First-principles data

W3MoS7Se [No. 156] / optB88-vdW / atomic volume 18.8 Å³/atom
PdNi2ZnSb4 [P2/m], +1.5% biaxial strain in the (100) plane / MACE-MPA-0 (machine-learned potential) / atomic volume 20.1 Å³/atom
ilmenite-type LiTaO3 / PBE / atomic volume 11.6 Å³/atom; vs measured: LiTaO3 (R3c): volume 10.56 Å³/atom (diffraction)
PtSeS [No. 156] / r²SCAN+D3(BJ) / atomic volume 19.8 Å³/atom
In2Ag3Sn2 [C2/m] / PBE / atomic volume 22.9 Å³/atom
CdZn3SeTe3 [P3m1], at 4.5 GPa / MACE-MPA-0 (machine-learned potential) / atomic volume 27.5 Å³/atom
cubic Na3SbS4 / r2SCAN / atomic volume 23.0 Å³/atom; vs measured: Na3SbS4 (P-421c): volume 23.39 Å³/atom (diffraction)
HfMoO5 [C2/m], -2.4% uniaxial strain along [100] / r2SCAN / atomic volume 14.2 Å³/atom
tetragonal GeO2, [100] axis strained uniaxially by -2% / PBEsol+D3(BJ) / atomic volume 9.3 Å³/atom; vs measured: unstrained GeO2 (P42/mnm): volume 9.22 Å³/atom (diffraction)
Mo4AlC3 [No. 194] / PBEsol / atomic volume 11.8 Å³/atom
HfSi5N8 [F-43m] / PET-OMAD-S (machine-learned potential) / atomic volume 9.2 Å³/atom
Ba2BiPbS6 [C2/m] / revPBE / atomic volume 29.6 Å³/atom
Sn2Ge2SSe3 [Pm], -2% biaxial strain in the (001) plane / r²SCAN+rVV10 / atomic volume 24.2 Å³/atom
Hf2VCN2 [No. 71], biaxially strained by -2.4% in the (001) plane / PBE (remark: doubtful) / atomic volume 10.8 Å³/atom
LiMnO2 [No. 13], at 6 GPa / PBE / atomic volume 8.9 Å³/atom; vs measured: LiMnO2 (Pmmn) at ambient pressure: volume 9.23 Å³/atom (diffraction)
WGa2 [P63/mmc] / PBEsol / atomic volume 16.6 Å³/atom